DFT results

[DFT-r2SCAN] magnesium zinc oxide (MgZn2O3) (I-4m2), at 10 GPa: theoretical band gap = 2.1 eV [expt.: MgZn2O3 (alloy, P63mc): band gap 3.99 eV (film, optical transmission)]
[DFT (LDA)] tin silicide (SnSi5) (I-4m2), at 4.5 GPa (remark: doubtful: the gap is so narrow that the bands may be crossed or inverted): theoretical band gap = 0.1 eV
[r2SCAN+rVV10+SOC] lanthanum indium selenide (LaInSe2) (R3m): theoretical band gap = 1.3 eV
[DFT (LDA)] magnesium palladium antimonide (Mg2Pd3Sb) (C2/m): theoretical band gap = 0.0 eV
[HSEsol] cesium bismuth oxide (Cs2Bi2O5) (P1), -2.25% uniaxial strain along [100]: theoretical band gap = 2.4 eV
[DFT-HSE06] barium gold oxide (BaAuO2) (C2/m): theoretical band gap = 0.0 eV
[HISS] TiVSeTe3 (P3m1): theoretical band gap = 0.0 eV
[DFT-PBEsol] tin silicide (Sn7Si3) (R3m): theoretical band gap = 0.0 eV